Simulation summary

PBEsol run on ZrWV2 in Fm-3m finished: bulk modulus B0 = 187 GPa
OFR2 run on Au2Al2Se3Te in C2, monoclinic finished: atomic volume = 25 Å³ per atom
PET-OMAD-S (machine-learned potential) run on SrMgAg2Si2 in P-3m1 finished: bulk modulus B0 = 64 GPa
PET-MAD-S 1.6+D3(BJ) (machine-learned potential) run on zinc-blende GaAs in F-43m, cubic finished: atomic volume = 22 Å³ per atom; vs measured: volume 22.59 Å³/atom (diffraction)
PBEsol run on AlB2-type LuB2 finished: atomic volume = 11 Å³ per atom; vs measured: volume 11.26 Å³/atom (diffraction)
HSEsol run on Cs2SrMnI6 in Fm-3m, cubic finished: largest atomic spin magnetic moment = 4.669 Bohr magnetons, VRH Poisson's ratio = 0.312, polycrystalline longitudinal elastic wave velocity vl = 2.600 km/s, speed of sound (shear waves, polycrystal) = 1.358 km/s, elastic-constant Debye temperature TD = 128.2 K
vdW-DF2 run on Sn3ZnSSe3 in R3m, rhombohedral (remark: doubtful: it relaxed to a cell whose proportions differ from the given one's by over 8%) finished: atomic volume = 31 Å³ per atom
PBEsol run on Pt2PdB in Imma, orthorhombic finished: bulk modulus B0 = 220 GPa